Computed values

When Be (P63/mmc) (under an applied pressure of 3 GPa) is calculated with DFT-PBE, the near-Fermi-level density of states (DOS, window half-width ≈ 0.2 eV) is 0.058 states/eV per atom.
We ran DFT-PBE on AlInPSb (P3m1) and found that its mean atomic volume is 28 Å³ per atom.
We ran HSE06@PBE on GeSi3 (P3m1) ((0001) biaxial strain, ε = -3%) and found that its calculated smallest direct gap is 1.735 eV.
We ran DFT-PBEsol on zinc blende ZnSe (F-43m) ((001) biaxial strain, ε = -2%) and found that its isotropic shear modulus μ (Hill approximation) is 28.43 GPa, its Hill-averaged Young's modulus is 75.22 GPa, its ΔE vs. the undeformed cell is 5.157 meV/atom, its average in-plane stress (σxx + σyy)/2 (tensile > 0) is -1.732 GPa and its Poisson's ratio from the Hill-averaged bulk and shear moduli is 0.323. In experiments on unstrained ZnSe (F-43m), the shear modulus is 29.1 GPa and the Young's modulus is 67 GPa (polycrystal, standard CVD). In experiments on unstrained ZnSe (sphalerite, F-43m), the Poisson's ratio is 0.28 (CVD material).